First-principles data

Compound	Symmetry	System	Method	Remark	Calculated band gap [eV]	experiment
rhombohedral Ag₂SnCl₆	R-3, rhombohedral	(0001)-plane biaxial strain: -2%	HSE06+D3(BJ)	-	3.26	-
orthorhombic Hf₃AlP	Cmcm, orthorhombic	-	DFT-HSE06	-	0.00	-
orthorhombic Au₂Cu	Cmcm, orthorhombic	-	DFT-r2SCAN	-	0.00	-
monoclinic arsenic(III) telluride	-	+1% [001] uniaxial strain	rev-vdW-DF2	-	0.28	unstrained As2Te3 (C2/m): band gap 1.0 eV (298 K)
trigonal Pb₃Sn₃S₄Se₂	P3m1, trigonal	-1% [11-20] uniaxial strain	DFT (LDA)	doubtful: the cells may differ in a second way, such as a distortion that only some of them made, so their differences needn't come from the stated change	0.25	-
triclinic ScGaAl₂N₄	P1, triclinic	-	DFT-PBEsol	-	3.14	-
ZrSiTe	-	sheet, +3% uniaxial strain along a shortest lattice vector	HSE03	-	0.00	-
Ag4Au5Cu	P2/m	-	r2SCAN+rVV10	-	0.00	-
tetragonal Cs₂SnClBr₅	I4mm, tetragonal	-	rev-vdW-DF2	-	1.14	-
monoclinic GeIn₂S₄	C2/m, monoclinic	-	DFT-HSE06	-	1.16	-
C6H8Al2O4	P-1	-1% uniaxial strain along [001]	evGW@r2SCAN	-	5.57	-
Zr3S3Se2Te	P3m1	-1.6% biaxial strain in the (0001) plane	HSE06+D3(BJ)	-	0.00	-
tetragonal Sr₃TiGeO₇	I4mm, tetragonal	-	HSEsol	-	3.47	-
tetragonal Nb₃Mn₂Ag	P4/mmm, tetragonal	-	DFT-HSE06	-	0.00	-
trigonal TlGaSSe	P3m1, trigonal	+1.5% [1-100] uniaxial strain	B1WC	doubtful: the step to a band edge, which was taken from another method's bands, may not hold here	0.85	-
ε-InSe	P-6m2	+2.4% uniaxial strain along [11-20]	HSE12s	-	1.08	unstrained InSe (P-6m2): band gap 1.31 eV (4 K, near-band-edge photoluminescence peak)
hexagonal MoNi₇	P-6m2, hexagonal	(0001)-plane biaxial strain: -0.5%	DFT (LDA)	-	0.00	-
orthorhombic ScAgHfS₄	Imma, orthorhombic	-	DFT-HSE06	-	1.58	-
triclinic La₄Ni₃PtO₁₀	P-1, triclinic	(001)-plane biaxial strain: -1%	HSEsol	-	2.74	-
tetragonal Pd₇PbP₂	I4/mmm, tetragonal	(001)-plane biaxial strain: +2.4%	rSCAN	-	0.00	-
tetragonal SrZrSb	I4/mmm, tetragonal	+3.6% equibiaxial strain in (001), other strain components zero	DFT-r2SCAN	-	0.00	-
monoclinic In₃Al₃As₄P₂	Cm, monoclinic	-	SCAN	-	1.26	-
Ca2Au3P	R-3m	-	DFT-r2SCAN	-	0.00	-
GaAlAs2	Pmc21	-	GW (G0W0@r2SCAN)	-	1.84	-